Within HSE, CuGaSe2 in P3m1 is found to have a calculated band-gap energy of 0.00 eV. Measurements on CuGaSe2 (chalcopyrite, I-42d) find a band gap of 1.7 eV (direct).
hawleyite (cadmium sulphide) was studied in GGA-PBEsol, where its atomic volume equals 24.7 Å^3/atom. In experiments on it, the volume is 24.81 Å³/atom (diffraction).
Within r²SCAN, Pb6S3SeTe2 in C2/m is found to have an atomic volume of 29.7 Å^3/atom.
Within SCAN, tungsten diarsenide in C2/m ((001) biaxial strain, ε = +1%) is found to have a calculated band-gap energy of 0.00 eV.
cadmium gallate in P-42m was studied in GGA-PBEsol, where its arithmetic mean of the Voigt and Reuss shear moduli equals 29.72 GPa, its Hill Young's modulus E_H equals 80.81 GPa, its C11 equals 112.8 GPa, its C12 equals 97.99 GPa and its C13 equals 72.36 GPa.
Ba2AlIn3Se4Te4 in Pm was studied in r²SCAN, where its harmonic mean of the directional hole effective masses equals 0.750 mₑ, its max. Γ phonon freq. (computed cell) equals 341.4 cm-1 and its E_mix (ref. BaAl2Se2Te2 and BaIn2Se2Te2, both Cccm) equals 5.098 meV atom⁻¹.
Be2SSe in I-42d (uniaxial strain ε = +0.8% along [100]) was studied in HSE, where its calculated band-gap energy equals 3.68 eV.
the Ta-Nb-V-Al compound TaNb3V4Al4 in Pmm2 was studied in SevenNet-0 (machine-learned potential) (remark: doubtful: it relaxed to a cell whose proportions differ from the given one's by over 8%), where its E_form equals -0.23 eV atom⁻¹.